Calculated properties

Within a hydrogen-like model (on r2SCAN+rVV10's band mass), the point defect H_i in Cd4SiSe6 (Cc, #9) (remark: a hydrogen-like estimate) is found to have a defect's deepest level, from the nearer band edge of 0.02 eV and a defect's donor level, below the conduction-band bottom of 0.02 eV.
Within our DFT code (LDA), TiC on 1.8 nm HfO2 and 0.7 nm SiO2, oxygen plane with 3 vacant, contact plane with 4 vacant, second plane with 2 O is found to have a threshold voltage of 0.455 V, a log10 of the gate leakage of -4.67 A/cm², a channel charge of 3.53 10¹²/cm², an effective work function of 4.66 eV and a work of separation of 9.83 J/m².
The (001) face of CsPtGe3 (I4mm, #107) was studied in r2SCAN+rVV10, where its surface energy equals 0.43 J/m2.
+0.5%-strained Si(111) with a mixed 2:1 I/H termination was studied in PBEsol (remark: counted from the hydrogen-terminated face), where its added surface stress equals -0.456 N/m.
Cs2Cu7Te2Se4 (P4mm) was studied in r²SCAN, where its net moment equals 0.00 μB/atom.
TlZrTe2 (R3m, #160) (no spin) was studied in r2SCAN+rVV10, where its energy of formation equals -0.80 eV/atom.
ZnSnF6 (R-3, #148) was studied in HSE06, where its computed band gap equals 6.40 eV.
Cs2Sn2O3 (I213) was studied in PBE0, where its band gap by PBE0 equals 2.76 eV.
Within r²SCAN, Au3P2 (R-3m, #166) is found to have an energy of formation of -0.13 eV/atom.
Be2TeSe (I-42d, #122) was studied in HSE06+D3, where its volume equals 18.7 Å³/atom.
La3BiO4I4 (P4mm, #99) was studied in HSE06, where its computed least direct gap equals 3.81 eV.
KNaMoO4 (Pnma, #62) was studied in r²SCAN, where its volume equals 18.2 Å³/atom.
Within r²SCAN, Ba3Cd2Zn4O9 (Immm, #71) is found to have a volume of 14.2 Å³/atom.
Within r2SCAN+rVV10, ZrAuGa (P-6m2, #187) is found to have an energy of formation of -0.68 eV/atom.
CaPdF4 (I4/mcm) was studied in r²SCAN, where its volume equals 13.4 Å³/atom.
The (0001) face of Ti6N2H (P-31m, #162) was studied in r²SCAN, where its surface energy equals 2.39 J/m2.
Within VASP (PBEsol), GaAs:Ge ([Ge] = 2×10¹³ cm⁻³, ε = +0.6%) is found to have a binding energy of 20.5 meV, a rms radius of 4.52 nm and a freeze-out temperature of 31.4 K.
Cs3MgBrCl4 (I4/mcm, #140) was studied in r2SCAN+rVV10, where its volume equals 35.0 Å³/atom.
NbOCl2F (Cmc21, #36) (gap: G0W0) was studied in the Bethe-Salpeter equation (on r2SCAN's bands), where its binding energy of the lowest singlet exciton by the Bethe-Salpeter equation equals 0.665 eV, its separation of the lowest singlet from the first that isn't dark equals 0.000 meV and its height of the lowest singlet exciton above the lowest triplet equals 182.6 meV.
BaCeO3 (Pnma, #62) was studied in r2SCAN+U, where its volume equals 17.2 Å³/atom. When BaCeO3 (Pnma) is measured, the volume is 17.11 Å³/atom (diffraction).
Within r²SCAN, BaTm2O4 (Pnma, #62) (remark: 4f moments left out) is found to have a net moment of 0.00 μB/atom.
Within HSE06, ZnGeO3 ilmenite is found to have a computed band gap of 4.45 eV.
Within r2SCAN+rVV10, the (100) face of Y3Co2 (Pnnm, #58) is found to have a surface energy of 1.37 J/m2.
BiCuOSe (P4/nmm) was studied in HSE06, where its computed least direct gap equals 1.32 eV.